r2SCAN run on wolframite-type GaTaO4, C replacing O (C_O) (next to 2 Ga and 1 Ta), 1 out of 16 finished: theoretical largest spacing between adjacent energy levels near the Fermi level = 2.450 eV, theoretical gap between the highest occupied and lowest unoccupied levels = 2.450 eV; vs observed: undoped GaTaO4 (P2/c): band gap = 4.61 eV (powder, diffuse reflectance)
rSCAN run on Ga6AlAsSb6 in Imm2, No. 44, Te replacing Sb (Te_Sb) (site 3 of 3), 1 out of 12 finished: theoretical largest spacing between adjacent energy levels near the Fermi level = 0.273 eV, theoretical gap between the highest occupied and lowest unoccupied levels = 0.000 eV
PBEsol run on Pb3TiSn2O9 in P3m1, No. 156 finished: theoretical largest spacing between adjacent energy levels near the Fermi level = 2.549 eV, theoretical gap between the highest occupied and lowest unoccupied levels = 2.549 eV
HSE06 run on Na3FeF6 in P21/c, No. 14 finished: theoretical largest spacing between adjacent energy levels near the Fermi level = 5.360 eV, theoretical gap between the highest occupied and lowest unoccupied levels = 5.360 eV, maximum atom-resolved spin moment = 4.261 μB
HSE06 run on Hg2AsCl2 in C2/m, No. 12, neutral antisite Hg on the Cl sublattice (Hg_Cl) (site 2 of 3), cell size N_atoms = 40 finished: theoretical largest spacing between adjacent energy levels near the Fermi level = 1.838 eV, theoretical gap between the highest occupied and lowest unoccupied levels = 0.000 eV
mBJ run on M'-YTaO4, Cu replacing Ta (Cu_Ta), 1 out of 4 finished: theoretical largest spacing between adjacent energy levels near the Fermi level = 3.607 eV, theoretical gap between the highest occupied and lowest unoccupied levels = 1.093 eV; vs observed: YTaO4 (P2/c): optical gap = 5.1 eV (at an unstated temperature, from absorption and luminescence, on a powder)
GW (G₀W₀@r²SCAN) run on SnGe6Si in I-4, No. 82, Pb replacing Ge (Pb_Ge) (site 2 of 3), 1 out of 24 finished: theoretical largest spacing between adjacent energy levels near the Fermi level = 0.490 eV, theoretical gap between the highest occupied and lowest unoccupied levels = 0.490 eV
HSE06 run on AlB3N4 in R3m, No. 160 finished: theoretical largest spacing between adjacent energy levels near the Fermi level = 4.332 eV, theoretical gap between the highest occupied and lowest unoccupied levels = 4.332 eV